Q: What does r²SCAN give for ScMoGe [P-62m]?
A: The G is 72 GPa and the Young's modulus is 184 GPa.

Task: estimate the r2SCAN+rVV10 result for Cs₂Sb₂TeS₃ [#2].
Answer: G 10 GPa and Young's modulus 25 GPa

Q: What does r²SCAN give for eta2-CuAl?
A: The G is 79 GPa and the Young's modulus is 196 GPa.
Measurements on it find a Young's modulus of 155 GPa.

Task: estimate the r2SCAN+rVV10 result for Ra₃SnSi₃Se [#8].
Answer: G 21 GPa and Young's modulus 52 GPa

Task: estimate the r2SCAN+rVV10 result for Lu2O2S [P-3m1].
Answer: G 78 GPa and Young's modulus 198 GPa

Q: What does r²SCAN give for IrTa2O6 [P42/mnm]?
A: The G is 86 GPa and the Young's modulus is 231 GPa.

Task: estimate the r²SCAN result for Ti₂AsTe [#187].
Answer: G 53 GPa and Young's modulus 131 GPa

Task: estimate the r2SCAN+rVV10 result for Li2Mg2SbAs [I-42d].
Answer: G 34 GPa and Young's modulus 82 GPa

Q: What does r²SCAN give for ScAlB₂O₆ [#15]?
A: The G is 159 GPa and the Young's modulus is 389 GPa.

Task: estimate the r2SCAN+rVV10 result for Rb₃Li₂CuMg₂ZnTeS₅ [#44].
Answer: G 19 GPa and Young's modulus 48 GPa

Task: estimate the r2SCAN+rVV10 result for intermetallic CsRbNi₉In₁₁ [#160].
Answer: G 24 GPa and Young's modulus 60 GPa

Task: estimate the GGA-PBEsol result for intermetallic Pd₅CuSn₂ [#55].
Answer: G 56 GPa and Young's modulus 151 GPa

Task: estimate the r²SCAN result for the scandium zirconium oxide Sc₃ZrO₆ [#11].
Answer: G 95 GPa and Young's modulus 246 GPa

Task: estimate the r²SCAN result for Ti4W5Re3Au3 [I4mm].
Answer: G 100 GPa and Young's modulus 262 GPa

Task: estimate the r²SCAN result for Y2Zr4C3N3 [P-3m1].
Answer: G 161 GPa and Young's modulus 385 GPa

Q: What does r2SCAN+rVV10 give for the barium germanide BaGe [#141]?
A: The G is 18 GPa and the Young's modulus is 46 GPa.

Task: estimate the r²SCAN result for the vanadium aluminum germanide V₂Al₅Ge [#123].
Answer: G 99 GPa and Young's modulus 234 GPa

Q: What does LDA give for intermetallic YNi₂ [#191]?
A: The G is 39 GPa and the Young's modulus is 107 GPa.

Task: estimate the r²SCAN result for the chromium manganese carbide Cr₂MnC₂ [#63].
Answer: G 134 GPa and Young's modulus 335 GPa

Task: estimate the r2SCAN+rVV10 result for Li₂Ba₂AgAsTe₂ [#186].
Answer: G 22 GPa and Young's modulus 56 GPa

Task: estimate the r²SCAN result for Ba₂₆EuGe₁₂O₃ [#87].
Answer: G 15 GPa and Young's modulus 38 GPa

Task: estimate the r²SCAN result for intermetallic SrRhAl₂ [#63].
Answer: G 36 GPa and Young's modulus 90 GPa

Q: What does r²SCAN give for the tantalum niobium silicide TaNbSi [#62]?
A: The G is 117 GPa and the Young's modulus is 296 GPa.

Task: estimate the r2SCAN+rVV10 result for the platinum gold antimonide Pt₇AuSb₁₆ [#148].
Answer: G 63 GPa and Young's modulus 161 GPa